{"formula": "trigonal CuSi₂P₃ (112̄0)", "sg": "P3m1", "case": "5.6 Å film", "xc": "GGA-PBE", "mean nearest-neighbour distance [Å]": 2.239, "z_max − z_min of the slab's atomic positions [Å]": 4.466, "minimum interatomic distance [Å]": 2.146}
{"formula": "ScInGaN3", "sg": "P3m1", "xc": "PET-OMat-S (machine-learned potential)", "elastic stiffness constant C44 [GPa]": 80.15, "ν (Hill average)": 0.298, "polycrystalline longitudinal elastic wave velocity vl [km/s]": 6.650, "S-wave velocity of the polycrystalline material [km/s]": 3.569, "Debye temperature from elastic constants [K]": 526.5}
{"formula": "ThHf2O6", "sg": "P-31m", "case": "neutral Hf interstitial, 27-atom cell", "xc": "AM05", "net μ_spin per cell [μB]": 1.998, "largest on-site spin moment [μB]": 0.650}
{"formula": "trigonal Si₃Ge₂Sn (112̄0)", "sg": "P3m1", "case": "6.0 Å film, hydrogen-capped", "xc": "DFT-LDA", "conduction band minimum below the vacuum level [eV]": 3.13}
{"formula": "1T-hafnium disulphide", "case": "neutral H at an interstitial site, 27-atom cell, S-rich", "xc": "PBE+rVV10L", "remark": "doubtful: it includes the strain energy of another functional's geometry", "formation enthalpy [eV]": 0.82}
{"formula": "P", "case": "sheet", "xc": "r²SCAN+rVV10", "conduction band minimum below the vacuum level [eV]": 4.27}
{"formula": "trigonal AlGa₂Sb₃ (112̄0)", "sg": "P3m1", "case": "8.8 Å film", "xc": "HSE06@PBE", "ionization potential (IP) [eV]": 4.95}
{"formula": "rhombohedral Sb₂MnFeO₆", "sg": "R3", "xc": "DFT-LDA", "remark": "not the ground state; doubtful", "DOS near EF (about ±0.4 eV) [states/eV per atom]": 0.384, "spin polarization near the Fermi level [%]": -75.93}
{"formula": "orthorhombic SnGa₄SiO₁₀", "sg": "Amm2", "case": "N substituting for O (site 2 of 6), 10% N", "xc": "GGA-PBE", "calculated largest energy gap near the Fermi level [eV]": 0.685, "calculated gap between the highest occupied and lowest unoccupied levels [eV]": 0.367}
{"formula": "PdAuSn2", "sg": "P-3m1", "case": "(10-10) surface, 7.3 Å film", "xc": "GGA-PBE", "surface energy σ [J/m^2]": 0.69}
{"formula": "tetragonal Nb₂SrBaO₆", "sg": "P4/mmm", "xc": "GGA-PBE", "DOS near EF (about ±0.4 eV) [states/eV per atom]": 0.245}
{"formula": "monoclinic CdMgNa₄Cl₈", "sg": "P2/m", "xc": "TPSS", "conduction-band effective mass [m_e]": 0.52}
{"formula": "tetragonal CrMo₂ (110)", "sg": "I4/mmm", "case": "8.7 Å film", "xc": "GGA-PBE", "remark": "doubtful", "DOS near EF (about ±0.2 eV) [states/eV per atom]": 1.057}
{"formula": "tetragonal Ti₂CaSrO₆ (100)", "sg": "I4̄2m", "case": "10.8 Å film", "xc": "GGA-PBE", "ionization potential (IP) [eV]": 6.38}
{"formula": "GeSiO4", "sg": "Pmn21", "case": "(100) surface, 4.2 Å film", "xc": "GGA-PBEsol", "calculated bandgap [eV]": 0.45}
{"formula": "potassium chloride (110)", "case": "11.0 Å film", "xc": "r²SCAN", "ionization potential (IP) [eV]": 6.05, "observed": "KCl (Fm-3m): ionisation energy 8.6 eV (slow-electron absorption)"}